At the B3LYP level, RuTe2 (space group Pa-3) (+3% biaxial strain in the (001) plane, other dimensions held) (remark: doubtful: the step to a band edge, which was taken from another method's bands, may not hold here) shows a calculated band gap E$_{g}$ of 1.4 eV. Measurements on unstrained RuTe2 (Pa-3) find a band gap of 0.39 eV (single crystal, optical absorption). According to HSE06@PBE, ordered Hf$_{0.5}$Zr$_{0.5}$O$_{2}$ (space group Pc) ((001) in-plane biaxial strain of -3%) has a calculated band gap E$_{g}$ of 6.0 eV. At the GW (G₀W₀@PBEsol) level, AlBAs$_{2}$ (space group R3m) shows a calculated band gap E$_{g}$ of 1.0 eV. At the PW91 level, ordered GaP$_{0.25}$As$_{0.75}$ (space group Cm) shows a calculated band gap E$_{g}$ of 0.4 eV. When GaP0.25As0.75 (alloy, F-43m) is measured, the band gap is 1.72 eV (film, photoluminescence). According to LDA, AgCdSb (space group F-43m) has a calculated band gap E$_{g}$ of 0.0 eV. According to HSEsol, Cd4ZnSe5 (space group I-4m2) has a calculated band gap E$_{g}$ of 1.5 eV. At the PBEsol level, cubic perovskite BaNbO3 (space group Pm-3m) (+4.5% shear strain between [110] and [001]) shows a calculated band gap E$_{g}$ of 0.0 eV. According to HSE06, Hg$_{3}$Se$_{2}$Te (space group P3m1) has a calculated band gap E$_{g}$ of 0.0 eV.